First-principles data

Compound; Space group; Case; Theory; Remark; Result; observed
ordered Ge0.5Sn0.5O; P4mm; -; r2SCAN+rVV10; -; hole effective mass (harmonic mean over directions) 1.160 m_0; -
Al4 As3 In1 P2; R3m; +2% strain applied along the [0001] axis; PBE+D3(BJ); -; hole effective mass (harmonic mean over directions) 0.293 m_0; -
GeSiO4; P21; -; r²SCAN; doubtful; hole effective mass (harmonic mean over directions) 2.916 m_0; -
Bi1 O4 Sb1; P21/c; (001) biaxial strain, ε = -3%; PBE+D3(BJ); -; hole effective mass (harmonic mean over directions) 1.572 m_0; -
InGaAlP3 (indium gallium aluminum phosphide); P3m1; -; LDA; -; hole effective mass (harmonic mean over directions) 0.241 m_0; -
Cd5SeTe4; I-4; +4.5% uniaxial strain along [110]; LDA; -; "hole effective mass (harmonic mean over directions) 0.106 m_0; total energy per atom referenced to zero strain 6.777 meV per atom; stress along the uniaxial loading direction (positive for tension) 1.541 GPa"; -
ordered SnS0.5Se0.5; P21/m; -; rev-vdW-DF2; -; hole effective mass (harmonic mean over directions) 0.381 m_0; -
2H-SiC; P63mc; shear strain of +2.25% between the [1-100] and [0001] directions; GGA-PBE; -; "hole effective mass (harmonic mean over directions) 0.682 m_0; total energy per atom referenced to zero strain 2.515 meV per atom; shear stress σs 3.403 GPa"; unstrained SiC (6H, P63mc): hole mass = 1 m_e
PbMg5S3Se3; Cm; at 4 GPa; GGA-PBEsol; doubtful; hole effective mass (harmonic mean over directions) 1.063 m_0; -
Hf3TiS8; P2/m; -; WC; -; hole effective mass (harmonic mean over directions) 0.566 m_0; -
GeSi3O8; P2/m; +2% biaxial strain in the (001) plane; GGA-PBEsol; -; "hole effective mass (harmonic mean over directions) 1.276 m_0; total energy per atom referenced to zero strain 10.25 meV per atom; average of the two in-plane principal stresses (tension taken as positive) 10.24 GPa"; -
W4S7Se; P3m1; -3% uniaxial strain along [11-20], other dimensions held; optB88-vdW; -; hole effective mass (harmonic mean over directions) 1.012 m_0; -
N11 Si6 Y3; P4bm; (110) biaxial strain, ε = -1.5%; GGA-PBEsol; -; "hole effective mass (harmonic mean over directions) 1.521 m_0; total energy per atom referenced to zero strain 6.069 meV per atom; average of the two in-plane principal stresses (tension taken as positive) -5.370 GPa"; -
LiScO2; R-3m; -; GGA-PBEsol; doubtful; hole effective mass (harmonic mean over directions) 1.524 m_0; -
Bi1 Li2 O6 Sb1; R3; -; GGA-PBEsol; doubtful; hole effective mass (harmonic mean over directions) 4.129 m_0; -
Ge1 Si2; P-3m1; +2.4% strain applied along the [1-100] axis; GGA-PBE; -; hole effective mass (harmonic mean over directions) 0.164 m_0; -
ordered Hf0.5Ti0.5O2; P21/m; -; GLLB-SC; doubtful; hole effective mass (harmonic mean over directions) 1.764 m_0; -
Sr2TiSnO6 (strontium titanium tin oxide); I4/m; constrained to the Sr2ZrSnO6 lattice; LDA+U; doubtful; hole effective mass (harmonic mean over directions) 1.797 m_0; -
ZnCdSc4Se8; C2; -; GGA-PBE; doubtful; hole effective mass (harmonic mean over directions) 2.689 m_0; -
LaScO3 (lanthanum scandium oxide); P3m1; P = 4 GPa; GGA-PBEsol; doubtful; hole effective mass (harmonic mean over directions) 2.101 m_0; -
In3Ga2AlP6 (indium gallium aluminum phosphide); Cm; +1% strain applied along the [100] axis; r²SCAN; -; "hole effective mass (harmonic mean over directions) 0.235 m_0; total energy per atom referenced to zero strain 0.875 meV per atom; stress along the uniaxial loading direction (positive for tension) 1.323 GPa"; -
hübnerite (MnWO4); -; (100) biaxial strain, ε = +1.5%; GGA-PBEsol; -; "hole effective mass (harmonic mean over directions) 0.921 m_0; maximum local spin moment 4.242 μB; total energy per atom referenced to zero strain 3.268 meV per atom; average of the two in-plane principal stresses (tension taken as positive) 3.256 GPa"; unstrained MnWO4 (wolframite, monoclinic P2/c): ordered moment = 4.5 μB (for Mn, 9 K, neutron diffraction)
ordered Ge0.25Sn0.75O2; Cmmm; -; rev-vdW-DF2; -; hole effective mass (harmonic mean over directions) 1.625 m_0; -
BaSrHf2O6 (barium strontium hafnium oxide); P4/mmm; +1% strain applied along the [010] axis; PBE+D3(BJ)-ATM; -; "hole effective mass (harmonic mean over directions) 1.305 m_0; total energy per atom referenced to zero strain 1.050 meV per atom; stress along the uniaxial loading direction (positive for tension) 2.339 GPa"; -
Al1 Cd1 Cl1 S2; P2/m; -; GGA-PBE; -; hole effective mass (harmonic mean over directions) 0.862 m_0; -
ordered MoSe0.5Te1.5; P3m1; (0001) biaxial strain, ε = +1.5%; PBE+D3(BJ); -; "hole effective mass (harmonic mean over directions) 1.177 m_0; total energy per atom referenced to zero strain 5.164 meV per atom; average of the two in-plane principal stresses (tension taken as positive) 2.438 GPa"; -
cubic BaTiO3; -; +2.4% biaxial strain parallel to (001), zero out-of-plane strain; GGA-PBE; doubtful; hole effective mass (harmonic mean over directions) 1.220 m_0; -
Ca2TiSnO6 (calcium titanium tin oxide); P4/mmm; -; GGA-PBEsol; doubtful; hole effective mass (harmonic mean over directions) 1.095 m_0; -
HfZr3O8; Pm; +1.2% biaxial strain in the (001) plane; GGA-PBEsol; -; "hole effective mass (harmonic mean over directions) 2.646 m_0; total energy per atom referenced to zero strain 2.557 meV per atom; average of the two in-plane principal stresses (tension taken as positive) 3.048 GPa"; -
O8 Si1 Sn6; P63mc; -; mBJ; doubtful; hole effective mass (harmonic mean over directions) 1.554 m_0; -
MgCdZn6O8 (magnesium cadmium zinc oxide); Cm; (001) biaxial strain, ε = +1%; GGA-PBEsol; -; "hole effective mass (harmonic mean over directions) 0.437 m_0; total energy per atom referenced to zero strain 1.234 meV per atom; average of the two in-plane principal stresses (tension taken as positive) 1.651 GPa"; -
Ge2 Hf1 O8 Zr1; I-4; -0.5% strain applied along the [110] axis; GGA-PBE; doubtful; hole effective mass (harmonic mean over directions) 1.469 m_0; -